{"compound": "AgNi2Al", "space_group": "F-43m", "system": "at 6 GPa", "method": "LAK", "computed energy gap [eV]": 0.00}
{"compound": "tetragonal Ba2Ti2Fe2As4O", "space_group": "I4/mmm", "method": "CHGNet 0.3.0 (machine-learned potential)", "atomic volume [A^3/atom]": 20.4, "experimental value": "volume = 20.16 Å³/atom (298 K, diffraction)"}
{"compound": "orthorhombic ordered In0.5Al0.25Ga0.25P0.75As0.25", "space_group": "Pmm2", "system": "P = 1 GPa", "method": "DFT-r2SCAN", "atomic volume [A^3/atom]": 23.2}
{"compound": "stage-1 rubidium graphite", "system": "-2.25% uniaxial deformation along [010]", "method": "PBE+D3", "remark": "doubtful", "density of electronic states g(E) within roughly 0.4 eV on either side of the Fermi level [states/eV per atom]": 0.182}
{"compound": "Ca2Br3Cl", "space_group": "Pm", "system": "+2.4% uniaxial strain along [001], other dimensions held", "method": "HSE06@PBE", "computed energy gap [eV]": 5.92}
{"compound": "rhombohedral ordered Ga0.5Al0.5As0.5Sb0.5", "space_group": "R3m", "system": "under biaxial strain of +0.8% in the (0001) plane", "method": "DFT-PBEsol", "energy difference ΔE with respect to the unstrained lattice [meV atom⁻¹]": 1.214, "direction-averaged in-plane stress σ_ip (positive for tension) [GPa]": 0.971}
{"compound": "rhombohedral PbMn4SeTe4", "space_group": "R3m", "method": "DFT-PBEsol", "total magnetic moment per atom [μB/atom]": 1.94}
{"compound": "trigonal ordered MoSe0.5Te1.5", "space_group": "P3m1", "system": "+2% [0001] uniaxial strain, lateral dimensions fixed", "method": "rVV10", "lowest optical phonon frequency at Γ (imaginary shown as negative) [1/cm]": 19.57}
{"compound": "monoclinic Ru4PtCu4Al3", "space_group": "Cm", "system": "under biaxial strain of -1% in the (001) plane", "method": "DFT-PBE", "d_max from Pt to its first coordination shell [angstrom]": 2.710, "ε_⊥ (normal to the (001) plane) [%]": 1.136}
{"compound": "ZrTa2TiSi4", "space_group": "Pmm2", "method": "DFT-PBEsol", "enthalpy of formation [eV per atom]": -0.46}
{"compound": "monoclinic VMoGe4", "space_group": "P21/m", "method": "DFT-PBEsol", "shortest V nearest-neighbour distance [angstrom]": 2.513, "d_max from V to its first coordination shell [angstrom]": 2.857}
{"compound": "HfZrO4", "space_group": "Pc", "system": "at 10 GPa", "method": "DFT-PBEsol", "volume change [%]": -6.063}
{"compound": "tetragonal ordered KAgSe0.5Te0.5", "space_group": "P4mm", "system": "(001) in-plane biaxial strain of +2%, no out-of-plane cell relaxation", "method": "PET-OMat-S (machine-learned potential)", "remark": "without LO-TO splitting", "highest Γ-point phonon frequency [1/cm]": 119}
{"compound": "rock salt indium monoantimonide", "space_group": "Fm-3m", "method": "DFT (LDA)", "atomic volume [A^3/atom]": 27.0, "experimental value": "InSb (F-43m): volume = 33.85 Å³/atom (diffraction)"}
{"compound": "hexagonal hafnium diboride", "system": "-3% uniaxial deformation along [0001]", "method": "PET-OMat-S (machine-learned potential)", "lowest optical phonon frequency at Γ (imaginary shown as negative) [1/cm]": 458.1}
{"compound": "cubic perovskite RbMgF3", "space_group": "Pm-3m", "method": "DFT-PBE", "remark": "doubtful", "hole conductivity effective mass (directional harmonic mean) [m₀]": 2.644}